Calculated properties

Crystal	Space group	Method	Average volume per atom [Å³/atom]	lab value
HgGa2Se2	#187	r²SCAN+rVV10	26	-
Ba5Ca2Rh3	Cmc21	r2SCAN	35	-
Pd2TiO6	#12	r2SCAN	11	-
bixbyite dititanium trioxide	-	r²SCAN+U	11	Ti2O3 (R-3c): volume 10.44 Å³/atom (diffraction)
SnO2	C2/m	r2SCAN	12	SnO2 (P42/mnm): volume 11.91 Å³/atom (diffraction)
TiV2O7	Cc	r²SCAN+U+rVV10	15	-
LaMn2ThTe8	#99	r²SCAN+rVV10	32	-
Pd6Au2O9	#2	r2SCAN	13	-
PdGeO4	P2/m	r2SCAN	10	-
Pd2Bi3	#139	r²SCAN+rVV10	23	-
Ca2In	#62	r2SCAN	32	volume 32.53 Å³/atom (diffraction)
Zr7Hg	#225	r2SCAN	23	-
ordered Hf0.5Zr0.5S3	#6	r²SCAN+rVV10	21	-
ordered LiMg0.5Hg0.375Zn0.125P	#81	r2SCAN	18	-
KSnBi	P63mc	r2SCAN	39	-
CaSi(BO3)2	#148	r2SCAN	9	-